Q: What does GGA-PBEsol give for the (001) face of α-cristobalite germanium dioxide (7.3 Å thick film)?
A: The calculated band gap Eg is 2.1 eV.
Experimentally, bulk GeO2 (rutile, P42/mnm) has a band gap of 4.68 eV (10 K, optical absorption).

Task: estimate the PBE0@PBE result for aluminum monoselenide (C2/m).
Answer: calculated band gap Eg 2.6 eV

Q: What does HSE give for CrPSe4 (C2/m)?
A: The calculated band gap Eg is 1.0 eV.

Q: What does HSE give for CuNbO3 (R-3c)?
A: The calculated band gap Eg is 1.4 eV.
When CuNbO3 (C2/m) is measured, the band gap is 2.0 eV.

Task: estimate the PBE0@PBE result for MoSSe (P-3m1).
Answer: calculated band gap Eg 1.3 eV
As measured, MoSSe (Janus 1H monolayer, P3m1) has an optical gap of 1.75 eV (monolayer, 77 K, photoluminescence).

Q: What does HSE06@PBE give for the (001) face of rock-salt yttrium nitride (22.1 Å thick film)?
A: The calculated band gap Eg is 1.3 eV.
When bulk YN (Fm-3m) is measured, the band gap is 1.5 eV.

Q: What does LDA give for CuPt-ordered Ga0.5Al0.5As?
A: The calculated band gap Eg is 0.9 eV.

Q: What does GW (G0W0@PBE) give for ordered Si0.375Ge0.625 (P-43m)?
A: The calculated band gap Eg is 0.9 eV.